Calculated properties

When Ga3Al3N5Sb [Pmm2] is calculated with PBEsol, the calculated band gap is 0.0 eV.

When Cd2ZnSSe2 [Cmc21] (-2.4% uniaxial strain along [100]) is calculated with vdW-DF-cx, the hole conductivity effective mass (directional harmonic mean) is 0.251 m_e.

When ZnMgSe2 [Cm] (Cm atomic arrangement) is calculated with r2SCAN0 (remark: doubtful: it includes the strain energy of another functional's geometry), the relative energy E_rel (reference: Pmc21 ordering) is 2.632 meV atom⁻¹.

We ran r²SCAN on TiIrCoCu [F-43m] (same cell size and shape as TiIrCoAl) and found that its mean nearest-neighbour distance is 2.596 Å and its mean bond length between the Cu site and its 8 nearest neighbours is 2.596 Å.

We ran r²SCAN on Ga3Al5PAs7 [Pm] and found that its electron effective mass is 0.16 m_e.

We ran PBEsol on hafnium titanate (HfTiO4) [Pm] (same cell size and shape as HfZrO4) and found that its mean nearest-neighbour distance is 2.003 Å and its mean bond length between the Ti site and its 7 nearest neighbours is 2.132 Å.

When HfFe6Ge6 [P6/mmm] (-2.4% biaxial strain in the (10-10) plane) is calculated with WC, the net spin moment is 0.5 μB/atom.

When Sr2Zn2GeSn [P-6m2] is calculated with HSE06, the bulk modulus B0 is 44 GPa.

When Pt2Li3 [I4/mmm] is calculated with PBEsol, the ρ is 9.583 g cm⁻³, the mean nearest-neighbour distance is 2.569 Å, the unit-cell parameter a is 2.738 Å, the lattice constant c is 19.00 Å and the mean bond length between the Li site and its 12 nearest neighbours is 2.782 Å.

When Mn2Ge [P6_3/mmc] (+1.5% equibiaxial strain in (0001)) is calculated with MS2, the net spin moment is 1.2 μB/atom.

When C2As2F12N2Te4 [P2_1/c] is calculated with r2SCAN+D4 (remark: doubtful), the hole conductivity effective mass (directional harmonic mean) is 4.248 m_e.

We ran rVV10 on C10H22Cl4Se2Sn [C2/c] (at 0.5 gigapascals) and found that its calculated band gap is 2.4 eV.

We ran BEEF-vdW on ScTiNi [P-62m] (remark: doubtful: it includes the strain energy of another functional's geometry) and found that its E_f is -0.3 eV atom⁻¹.

We ran HSE06 on MgLa3S [Pmmm] and found that its atomic volume is 34 Å³ per atom.

When HfTa2W8 [C2/m] (ε_[001] = +1.5%, uniaxial) is calculated with PET-OMat-S (machine-learned potential), the atomic volume is 17 Å³ per atom.

We ran MACE-MPA-0 (machine-learned potential) on Cu6Ga [R-3m] and found that its atomic volume is 12 Å³ per atom.

We ran LDA on B20 iron monosilicide (at 12 gigapascals) (remark: doubtful: the gap is so narrow that the bands may be crossed or inverted) and found that its calculated band gap is 0.1 eV. In experiments on FeSi (cubic B20, P213) at ambient pressure, the band gap is 0.07 eV (single crystal, 10 K, infrared reflectivity with Kramers-Kronig analysis).

When TiIrGe [P-6m2] is calculated with MACE-MPA-0 (machine-learned potential), the bulk modulus B0 is 200 GPa.

We ran OFR2 on Sc5Ni [P6_3/mmc] (remark: doubtful: it includes the strain energy of another functional's geometry) and found that its E_f is 0.0 eV atom⁻¹.

When NiN4H6O4 [C2/m] is calculated with rev-vdW-DF2, the atomic volume is 9 Å³ per atom.

When CdZn3O4 [P-4m2] (-2.25% (001) biaxial strain, out-of-plane dimension fixed) is calculated with LDA, the total energy per atom referenced to zero strain is 12.85 meV atom⁻¹ and the mean in-plane normal stress in the tension-positive convention is -7.756 GPa.

We ran LDA on Ba2Cu2BiSb [P-4m2] (remark: without LO-TO splitting) and found that its highest Γ-point phonon frequency is 141 cm⁻¹.

When Hf4CO [Pmm2] is calculated with HSE06 (remark: doubtful: it includes the strain energy of another functional's geometry), the E_f is -1.2 eV atom⁻¹.

We ran PET-OMat-S (machine-learned potential) on MgMn5Se6 [P-62m] and found that its Hill-averaged shear modulus GH is 13.54 GPa, its aggregate Young's modulus Y (VRH) is 37.32 GPa, its single-crystal elastic constant C11 is 70.98 GPa, its single-crystal elastic constant C12 is 57.72 GPa, its single-crystal elastic constant C13 is 31.80 GPa and its single-crystal elastic constant C33 is 78.45 GPa.